crystal, symmetry, case, observed, functional, incompressibility [GPa]
Na2SnGeP2, Pmc21, -, -, r²SCAN+rVV10, 40
PbCu2HgTe4, I-42m, -, -, r²SCAN+rVV10, 49
Ca3Hf5C5O3, P4/mmm, -, -, r²SCAN, 180
Zn(OH)F, Pnma, -, -, r²SCAN+rVV10, 85
PaGe, Fm-3m, -, -, r²SCAN, 112
Cu11Au7Si2, C2, -, -, r²SCAN, 152
CaB6, Pm-3m, nonmagnetic calculation, "CaB6 (Pm-3m): bulk modulus 170 GPa (powder, synchrotron XRD in a diamond anvil cell at room temperature)", r²SCAN, 155
Cu4AgAu3, I4/mmm, -, -, r²SCAN, 151
In3SbSe3, Pm, -, -, r²SCAN+rVV10, 24
TaMoTe4, Pmn21, -, -, r²SCAN+D4, 46
Ba2PtH4, I4/mmm, -, -, r²SCAN+rVV10, 39
Mg4SnGe11Se24, P2, -, -, r²SCAN+rVV10, 42
Mg2TiO4, Pnma, -, "Mg2TiO4 (cubic inverse spinel, Fd-3m): bulk modulus 152 GPa (ultrasonic measurements)", r²SCAN, 115
La2Ru3Os, R-3m, -, -, r²SCAN, 159
LaMgCu, P-62m, -, -, r²SCAN, 50
Sc6InGa, Fm-3m, -, -, r²SCAN, 67
BaSr5O6, C2/m, -, -, r²SCAN, 89
Cs3SeS4, P1, -, -, r²SCAN+rVV10, 15
La2PtN2, I4/mmm, -, -, r²SCAN+rVV10, 131
Co5Ge, C2/m, -, -, r²SCAN, 196
Ga4SbAsP2, I-4, -, -, r²SCAN+rVV10, 76
LiCo2Ge, Fm-3m, -, -, r²SCAN, 131
GeMoO4, P21212, -, -, r²SCAN+U, 241
farringtonite Mg3(PO4)2, P21/c, -, "bulk modulus 81.6 GPa (chopinite (Mg-sarcopside), Mg3(PO4)2-II, powder, 300 K, synchrotron energy-dispersive XRD)", r²SCAN, 82
BiSiAsO6, P312, -, -, r²SCAN, 185
InSb2Te4, R-3m, -, -, r²SCAN+rVV10, 34
Sc7Pd40AlSn8, I4/mmm, -, -, r²SCAN, 147
Li24NiZn7P4, P3m1, -, -, GGA-PBEsol, 43
LiCa2Mg12Ni4AlO20, P-1, -, -, r²SCAN+U+rVV10, 169
RaBi2Te4, Pnma, -, -, r²SCAN+rVV10, 38
MgPtZn2, I4/mmm, -, -, GGA-PBEsol, 125
La3ZnInS7, P63, -, -, r²SCAN+rVV10, 54